Simulation summary

Ti$_{3}$AlC$_{2}$ (titanium aluminum carbide 312) in P6$_{3}$/mmc by PBE+D3 => second-order elastic constant C$_{33}$ 320 GPa, second-order elastic constant C$_{44}$ 133 GPa, second-order elastic constant C$_{66}$ 148 GPa
Ti$_{3}$SiC$_{2}$ (titanium silicocarbide) in P6$_{3}$/mmc by BEEF-vdW => second-order elastic constant C$_{33}$ 355 GPa, second-order elastic constant C$_{44}$ 155 GPa, second-order elastic constant C$_{66}$ 138 GPa
bertrandite Be$_{4}$Si$_{2}$O$_{7}$(OH)$_{2}$ by RPBE => second-order elastic constant C$_{33}$ 217 GPa, second-order elastic constant C$_{44}$ 83.6 GPa, second-order elastic constant C$_{66}$ 59.9 GPa
cubic magnesium stannide by r²SCAN+D3 => second-order elastic constant C$_{33}$ 91.7 GPa, second-order elastic constant C$_{44}$ 41.9 GPa, second-order elastic constant C$_{66}$ 41.9 GPa [observed: C44 = 36.6 GPa]
Mn3Sn in P63/mmc by HSEsol => second-order elastic constant C$_{33}$ 124 GPa, second-order elastic constant C$_{44}$ 42.3 GPa, second-order elastic constant C$_{66}$ 42.6 GPa [observed: C33 = 165.3 GPa (hexagonal kagome, antiferromagnetic, single crystal, 300 K, resonant ultrasound spectroscopy), C44 = 52 GPa (hexagonal kagome, antiferromagnetic, single crystal, 300 K, resonant ultrasound spectroscopy), C66 = 50.8 GPa (hexagonal kagome, antiferromagnetic, single crystal, 300 K, resonant ultrasound spectroscopy)]
half-Heusler titanium nickel tin in F$\bar{4}$3m by vdW-DF2 => second-order elastic constant C$_{33}$ 174 GPa, second-order elastic constant C$_{44}$ 53.5 GPa, second-order elastic constant C$_{66}$ 53.5 GPa
skutterudite cobalt triarsenide in Im$\bar{3}$ by PBE0 => second-order elastic constant C$_{33}$ 281 GPa, second-order elastic constant C$_{44}$ 94.4 GPa, second-order elastic constant C$_{66}$ 94.4 GPa
LiCrGe2O6 in P21/c by PBE0 => second-order elastic constant C$_{33}$ 172 GPa, second-order elastic constant C$_{44}$ 65.3 GPa, second-order elastic constant C$_{66}$ 74.1 GPa
delta-aluminum oxide hydroxide in Pmn2$_{1}$ by BLYP => second-order elastic constant C$_{33}$ 226 GPa, second-order elastic constant C$_{44}$ 103 GPa, second-order elastic constant C$_{66}$ 105 GPa
Fe$_{2}$SiO$_{4}$ (ferrous orthosilicate) in Pnma by MS2 => second-order elastic constant C$_{33}$ 344 GPa, second-order elastic constant C$_{44}$ 114 GPa, second-order elastic constant C$_{66}$ 91.3 GPa
cubic perovskite potassium niobium oxide by BLYP => second-order elastic constant C$_{33}$ 354 GPa, second-order elastic constant C$_{44}$ 91.3 GPa, second-order elastic constant C$_{66}$ 91.3 GPa [observed: C44 = 90 GPa (cubic, high-temperature cubic phase)]
rhombohedral B4C in R-3m by r²SCAN+D4 => second-order elastic constant C$_{33}$ 554 GPa, second-order elastic constant C$_{44}$ 156 GPa, second-order elastic constant C$_{66}$ 206 GPa
Sr in Fm-3m by rVV10 => second-order elastic constant C$_{33}$ 15.9 GPa, second-order elastic constant C$_{44}$ 15.3 GPa, second-order elastic constant C$_{66}$ 15.3 GPa [observed: C44 = 9.9 GPa (from measured phonon spectra)]
tetragonal TlInSe2 in I4/mcm by vdW-DF2 => second-order elastic constant C$_{33}$ 60.7 GPa, second-order elastic constant C$_{44}$ 7.1 GPa, second-order elastic constant C$_{66}$ 8.3 GPa [observed: C33 = 83.54 GPa (single crystal, ultrasonic pulse-echo overlap), C44 = 11.88 GPa (single crystal, ultrasonic pulse-echo overlap), C66 = 11.24 GPa (single crystal, ultrasonic pulse-echo overlap)]
Ta$_{2}$AlC MAX phase in P6$_{3}$/mmc by r²SCANh => second-order elastic constant C$_{33}$ 357 GPa, second-order elastic constant C$_{44}$ 164 GPa, second-order elastic constant C$_{66}$ 105 GPa
chalcopyrite CuGaSe2 in I-42d by vdW-DF2 => second-order elastic constant C$_{33}$ 64.9 GPa, second-order elastic constant C$_{44}$ 31.7 GPa, second-order elastic constant C$_{66}$ 31.8 GPa
C-type lutetium(III) oxide by RPBE => second-order elastic constant C$_{33}$ 216 GPa, second-order elastic constant C$_{44}$ 72.9 GPa, second-order elastic constant C$_{66}$ 72.9 GPa
cubic cadmium(II) sulfide in F$\bar{4}$3m by vdW-DF-cx => second-order elastic constant C$_{33}$ 71.1 GPa, second-order elastic constant C$_{44}$ 23.7 GPa, second-order elastic constant C$_{66}$ 23.7 GPa
Ti$_{2}$CS in P6$_{3}$/mmc by vdW-DF-cx => second-order elastic constant C$_{33}$ 375 GPa, second-order elastic constant C$_{44}$ 177 GPa, second-order elastic constant C$_{66}$ 124 GPa
gray arsenic in R$\bar{3}$m by rVV10 => second-order elastic constant C$_{33}$ 32.4 GPa, second-order elastic constant C$_{44}$ 26.7 GPa, second-order elastic constant C$_{66}$ 36.9 GPa [observed: C33 = 59.1 GPa (α-As), C44 = 22.5 GPa (single crystal, ultrasonic pulse echo), C66 = 50 GPa (single crystal, ultrasonic pulse echo)]
Cu (copper) by revTPSS => second-order elastic constant C$_{33}$ 219 GPa, second-order elastic constant C$_{44}$ 104 GPa, second-order elastic constant C$_{66}$ 104 GPa [observed: C44 = 75.1 GPa (fcc, single crystal, 298 K), C66 = 75.2 GPa (single crystal)]
eta-TiNi3 in P63/mmc by BLYP => second-order elastic constant C$_{33}$ 303 GPa, second-order elastic constant C$_{44}$ 70.4 GPa, second-order elastic constant C$_{66}$ 86.2 GPa
gamma′-trinickel aluminide by PBE+D3 => second-order elastic constant C$_{33}$ 270 GPa, second-order elastic constant C$_{44}$ 149 GPa, second-order elastic constant C$_{66}$ 149 GPa [observed: C44 = 125.8 GPa (cubic, single crystal)]
rutile magnesium fluoride in P4$_{2}$/mnm by optB88-vdW => second-order elastic constant C$_{33}$ 199 GPa, second-order elastic constant C$_{44}$ 53.9 GPa, second-order elastic constant C$_{66}$ 95.4 GPa [observed: C33 = 199 GPa (tetragonal, single crystal, 298 K), C44 = 55.2 GPa (single crystal, 298 K, ultrasonic pulse), C66 = 97.8 GPa (single crystal, 298 K, ultrasonic pulse)]
YAB (yttrium aluminum borate) in R32 by RPBE => second-order elastic constant C$_{33}$ 238 GPa, second-order elastic constant C$_{44}$ 62.8 GPa, second-order elastic constant C$_{66}$ 93.0 GPa [observed: C33 = 270.9 GPa (295 K, ultrasonic pulse-echo), C44 = 74.9 GPa (295 K, ultrasonic pulse-echo)]
α-tin by HSEsol => second-order elastic constant C$_{33}$ 74.5 GPa, second-order elastic constant C$_{44}$ 35.6 GPa, second-order elastic constant C$_{66}$ 35.6 GPa [observed: C44 = 36.2 GPa (semiconducting form)]
rutile germanium oxide by r²SCAN+rVV10 => second-order elastic constant C$_{33}$ 591 GPa, second-order elastic constant C$_{44}$ 161 GPa, second-order elastic constant C$_{66}$ 268 GPa [observed: C33 = 599.4 GPa (single crystal, ultrasonics), C44 = 161.5 GPa (rutile structure, 298 K), C66 = 258.4 GPa (single crystal, ultrasonics)]
CoCO$_{3}$ (cobalt(II) carbonate) in R$\bar{3}$c by LAK => second-order elastic constant C$_{33}$ 160 GPa, second-order elastic constant C$_{44}$ 49.7 GPa, second-order elastic constant C$_{66}$ 62.3 GPa
CsCl-type TlBr in Pm-3m by r²SCANh => second-order elastic constant C$_{33}$ 42.3 GPa, second-order elastic constant C$_{44}$ 8.6 GPa, second-order elastic constant C$_{66}$ 8.6 GPa [observed: C44 = 7.56 GPa (cubic, single crystal, 293 K)]
chalcopyrite CdGeAs2 in I-42d by PBE => second-order elastic constant C$_{33}$ 71.0 GPa, second-order elastic constant C$_{44}$ 36.5 GPa, second-order elastic constant C$_{66}$ 34.7 GPa [observed: C33 = 83.4 GPa (chalcopyrite, single crystal, 290 K, ultrasonic wave velocity), C44 = 43.2 GPa (single crystal), C66 = 42.3 GPa (single crystal)]
LiI (lithium iodide) in Fm$\bar{3}$m by PBE+D3 => second-order elastic constant C$_{33}$ 46.9 GPa, second-order elastic constant C$_{44}$ 17.0 GPa, second-order elastic constant C$_{66}$ 17.0 GPa [observed: C44 = 14.15 GPa (295 K, adiabatic constant)]
Tb$_{3}$Fe$_{5}$O$_{12}$ (terbium iron garnet) in Ia$\bar{3}$d by PBE0 => second-order elastic constant C$_{33}$ 276 GPa, second-order elastic constant C$_{44}$ 78.9 GPa, second-order elastic constant C$_{66}$ 78.9 GPa